Calculated properties

CuCNS in P6$_{3}$mc, No. 186, B at the Cu position, 1 of 8 replaced / DD-RSH-CAM / theoretical widest gap near the Fermi level 1.455 eV / net spin moment of the cell 2 μB / largest spin moment on one atom 0.446 μB; vs expt.: undoped CuCNS (P63mc): band gap 3.6 eV
K$_{2}$SCl$_{6}$ in Fm$\bar{3}$m, No. 225, neutral Cl antisite on the S site, simulation box of 36 atoms / DFT-HSE06 (remark: doubtful) / theoretical widest gap near the Fermi level 0.690 eV